DFT results

CaH2 (space group Fm-3m), +1% biaxial strain in the (001) plane by LAK → volume 13.5 Å³/atom [experimental value: unstrained CaH2 (Pnma): volume 12.23 Å³/atom (293 K, diffraction)]
Li7TaO6 (space group R3) by r2SCAN → volume 9.1 Å³/atom
Mg2BeCd3Te6 (space group P3m1), -0.5% biaxial strain in the (0001) plane by PET-MAD-S 1.6 (machine-learned potential) → volume 32.4 Å³/atom
Y3Co (space group Cmcm), at 6 GPa by PBEsol → volume 22.5 Å³/atom